Computed values

At the DFT-r2SCAN level, a two-dimensional crystal of Mn$_2$PAsS$_6$ shows a largest atomic spin magnetic moment of 3.608 Bohr magnetons.

According to GLLB-SC, ScGe$_2$SbTe$_5$ (P3m1, no. 156) has an electron band mass of 0.58 m_0.

At the PW91 level, GaAlO$_3$ (gallium aluminum oxide) (Pm-3m, no. 221) shows an electronic density of states near the Fermi level (within about 0.2 eV) of 0.399 states/eV per atom.

At the PBE+U level, K2NiO2 (I4/mmm) shows a magnetization M of 0.40 μB per atom.

At the PW91 level, TiTaNb2N4 (P4/mmm) (at 4.5 GPa) shows a computed E$_g$ of 0.00 eV.

Experimentally, Te (P3221) has a density of 6.25 g/cm³ (hexagonal-rhombohedral) and a = 4.45, c = 5.9 Å (hexagonal). At the PBE+D3(BJ) level, trigonal Te (P3221) shows a density ρ of 6.593 g/cm3, a mean nearest-neighbour distance of 2.913 angstrom, an a-axis lattice constant of 4.320 angstrom, a c lattice constant of 5.965 angstrom and a shortest Te nearest-neighbor distance of 2.913 angstrom.

At the MACE-MPA-0 (machine-learned potential) level, Co$_2$CrFe$_3$O$_8$ (cobalt chromium iron oxide) (R-3m, no. 166) (biaxial ε$_∥$ = -1.5%, (0001) plane) shows an E$_{strained}$ − E$_{unstrained}$ of 4.485 meV atom⁻¹ and a mean in-plane stress (negative in compression) of -4.248 GPa.

At the PET-OMat-S (machine-learned potential) level, ScNbGa2 (P4/mmm) shows a G$_{VRH}$ of 59.04 GPa, an E$_{VRH}$ of 152.3 GPa, an isotropic Poisson ratio (VRH) of 0.290, an aggregate compressional wave velocity V$_P$ of 5.516 km s⁻¹, a polycrystalline transverse sound velocity of 3.001 km s⁻¹ and a Θ$_D$ (elastic) of 383.4 K.

According to DFT (LDA), Fe$_2$Co$_2$Ni intermetallic (I4mm, no. 107) has an atomic volume of 9.8 Å3/atom.

According to DFT-r2SCAN, Ag3Zn3Ge2 (Pmm2) (+1.6% biaxial strain in the (001) plane) has an atomic volume of 16.7 Å3/atom.

At the DFT-PBE level, TaVC2 (P-6m2) shows a formation energy per atom of -0.41 eV per atom.

According to DFT (LDA), MgB$_2$TiO$_6$ (R-3, no. 148) (remark: doubtful) has a hole effective mass (harmonic mean over directions) of 1.669 m_0.

At the DFT-PBEsol level, Sc2In2GaN5 (R3m) (+3% uniaxial strain along [0001], other dimensions held) shows a mean nearest-neighbour distance of 2.253 angstrom, a minimum first-shell distance around In of 2.315 angstrom and a longest In bond length in the first coordination shell of 2.342 angstrom.

According to DFT-PBE, a sheet of InSbTe3 (+1% biaxial strain in its plane) (remark: doubtful) has a CBM depth below vacuum of 4.54 eV.

Measurements on BaAlBO3F2 (P-62c) find an optical gap of 7.52 eV (UV absorption edge). According to GLLB-SC, BaAlBO3F2 (P-62c) has a computed smallest valence-to-conduction band gap at the same k-point of 10.77 eV.

According to PET-OMAD-S (machine-learned potential), In$_2$GaAl$_2$P$_5$ (indium gallium aluminum phosphide) (Cm, no. 8) has a G$_{VRH}$ of 36.53 GPa and an E$_{VRH}$ of 94.18 GPa.

According to DFT-r2SCAN, RbO (rubidium oxide) (Immm, no. 71) has an atomic volume of 22.2 Å3/atom.

According to DFT-PBE, PbSi$_5$Ge$_6$ (C2, no. 5) (remark: doubtful) has an electron band mass of 0.12 m_0.

In the lab, Bi2O3 (P21/c) shows a band gap of 2.8 eV (α, monoclinic). According to PBE+D3(BJ), α-Bi$_2$O$_3$ has a computed E$_g$ of 2.28 eV.

According to DFT-PBEsol, SnGeSiN$_4$ (Pm, no. 6) has an a-axis lattice constant of 8.109 angstrom, a unit cell dimension b of 3.117 angstrom, a c lattice constant of 8.139 angstrom, a density ρ of 5.058 g/cm3, a mean nearest-neighbour distance of 1.813 angstrom and a β (conventional cell) of 118.5 degrees.

According to PET-OMat-S (machine-learned potential), TiVO$_4$ (titanium vanadium oxide) (Pmn2$_1$, no. 31) has an atomic volume of 10.5 Å3/atom.

According to DFT-PBEsol, NaLiMo2O4 (C2/m) (+0.8% biaxial strain in the (100) plane) has a computed E$_g$ of 0.00 eV.

At the DFT-r2SCAN level, Cd$_3$Se$_2$Te (P3m1, no. 156) shows a lowest ω$_{opt}$(Γ) (< 0 if imaginary) of 27.45 cm-1.

In the lab, unstrained InP (cubic (-43m), F-43m) shows a band gap of 1.35 eV. At the RPBE level, zinc-blende InP (F-43m) (+3% biaxial strain in the (001) plane) (remark: doubtful: the gap is so narrow that the bands may be crossed or inverted) shows a computed smallest valence-to-conduction band gap at the same k-point of 0.086 eV.